DFT results

| crystal | symmetry | case | functional | result | experiment |
|---|---|---|---|---|---|
| FePO4 | C2221 | - | r2SCAN+U | calculated band gap 3.11 eV | - |
| Lu2Co12P7 | P-6 | - | r²SCAN | formation energy -0.73 eV/atom | - |
| MoMnN | I41md, tetragonal | - | r²SCAN | largest atomic moment 3.24 μB; magnetisation 0.00 T; size of the spin polarisation at Fermi level 0.0 %; lead of parallel spins over the best other order -242 meV per magnetic atom | - |
| YCl3 | C2/m, monoclinic | - | r2SCAN+rVV10 | calculated excess of a free layer's least direct gap over its band gap 0.00 eV; depth of a free layer's highest filled level below the vacuum's 8.74 eV; step in the vacuum level across a free layer 0.00 eV; calculated excess of a free layer's band gap over the crystal's 0.53 eV; net moment of a free layer 0 μB per nm² | - |
| Ac3NS3 | R3c, rhombohedral | anion: N | r²SCAN | energy of hydrolysis to NH3 -2.44 eV per H₂O | - |
| FeMnCo3Se4 | P-42m, tetragonal | - | r²SCAN | density 5.73 g/cm³; energy above competing phases 163 meV/atom; cohesive energy 3.86 eV/atom; states at Fermi level 0.55 per eV per atom | - |
| CrNaF3 perovskite | P-1, triclinic | - | r2SCAN+rVV10 | largest atomic moment 3.07 μB; magnetisation 0.00 T; lead of parallel spins over the best other order -1 meV per magnetic atom | - |
| Cu2BaO2 | I41/amd, tetragonal | - | r2SCANh | calculated least direct gap 2.34 eV; density 5.99 g/cm³; energy above competing phases -19 meV/atom | - |
| Cu2Gd | P6/mmm, hexagonal | - | GGA-PBE | magnetic moment 0.00 μB/atom | - |
| Si | Pmmn, orthorhombic | - | r²SCAN | bulk modulus 89 GPa | Si (Fd-3m): bulk modulus = 98 GPa (isothermal) |
| CrNa2O4 | P-3m1, trigonal | - | r²SCAN | volume 13.6 Å³/atom | CrNa2O4 (Cmcm): volume = 13.84 Å³/atom (diffraction) |
| PdK4Se4S | Pmm2, orthorhombic | - | r2SCAN+rVV10 | magnetic moment 0.00 μB/atom | - |
| Zr3O | R-3c | - | GGA-PBE | formation energy -1.39 eV/atom | - |
| V2CdCuO6 | Immm, orthorhombic | - | r²SCAN | magnetic moment 0.10 μB/atom | - |
| ZrPtAs | F-43m | no spin | r²SCAN | volume 20.2 Å³/atom | - |
| NiCoMnAs | P4/nmm, tetragonal | - | GGA-PBE | density 8.28 g/cm³; energy above competing phases 140 meV/atom; cohesive energy 4.24 eV/atom; states at Fermi level 0.51 per eV per atom | - |